First-principles data

According to PBEsol, orthorhombic Pb2FeTaO6 (lead iron tantalate) (Pmm2) (uniaxially strained by +2% along [001], zero transverse strain) (remark: not the ground state) has a computed band-gap energy of 0.00 eV.
According to PET-OMAD-S (machine-learned potential), hexagonal Y3Rh2LiIn3 (P-62m) has a min. optical phonon freq. at Γ (imag. as negative) of 80.03 cm^-1.
At the rev-vdW-DF2 level, MgGeO3 (P4mm) (remark: without LO-TO splitting) shows a highest Γ-point phonon frequency of 741 cm^-1. Measurements on MgGeO3 (R-3) find a highest zone-centre phonon of 722 cm⁻¹ (powder, Raman and infrared spectroscopy).
According to PET-OMat-S (machine-learned potential), Mg2NiAl (P63/mmc) (-1.5% uniaxial strain along [1-100]) has a volume per atom of 16.8 Å³/atom.
According to MACE-MPA-0 (machine-learned potential), monoclinic Y2Au6Al (C2/m) (remark: without LO-TO splitting) has a highest Γ-point phonon frequency of 287 cm^-1.
At the HSE06 level, rhombohedral Sn7SSe4Te2 (R-3m) (at the lattice parameters of Pb7SSe4Te2) shows a computed band-gap energy of 0.16 eV.
At the r²SCAN+rVV10 level, trigonal PtHfMoS6 (P3m1) shows a volume per atom of 19.7 Å³/atom.
According to mBEEF, orthorhombic ordered Sn0.25Ge0.75S (Pmmm) (remark: doubtful: it includes the strain energy of another functional's geometry) has a formation energy of -0.12 eV per atom.
According to PBEsol, tetragonal ordered In0.5Al0.5S (I-42d) has a min. optical phonon freq. at Γ (imag. as negative) of 29.13 cm^-1, an average high-frequency dielectric constant of 8.200 and a zero-frequency electronic refractive index (directional average) of 2.864.
According to r2SCAN, cubic PdAuAl2 (Fm-3m) has a volume per atom of 15.0 Å³/atom.
At the HSE06 level, rhombohedral CdHg2S2Se (R3m) (biaxial ε_∥ = -0.75%, (0001) plane) shows a computed band-gap energy of 0.64 eV.
At the r2SCAN level, tetragonal Ag2Cu2O3 (I41/amd) shows a volume per atom of 13.3 Å³/atom. In experiments on Ag2Cu2O3 (I41/amd), the volume is 13.22 Å³/atom (diffraction).
According to HSE06+D3, orthorhombic C4H5NO3 (P212121) (at p = 4 GPa) has an a-axis lattice constant of 5.132 angstrom, a unit cell dimension b of 6.701 angstrom, a lattice constant c of 11.74 angstrom, a mass density of 1.893 g/cm³, an average nearest-neighbor distance of 1.134 angstrom and a minimum first-shell distance around H of 1.010 angstrom. In experiments on C4H5NO3 (P212121), a = 7.276, b = 7.67, c = 8.947 Å (295 K, diffraction, on the paper's own axes).
At the LDA level, tetragonal SrTa7O9 (P4/mmm) (remark: doubtful: it includes the strain energy of another functional's geometry) shows a formation energy of -2.65 eV per atom.
At the r2SCAN level, tetragonal CsNa2PO4 (I-42m) shows a conduction-band effective mass of 0.46 m₀.
According to r2SCAN, monoclinic Li4SiGeS6 (Cm) (biaxial ε_∥ = +1.5%, (001) plane) has a strain energy per atom of 2.020 meV atom⁻¹ and an average in-plane stress (σ_xx + σ_yy)/2 (tensile > 0) of 1.158 GPa.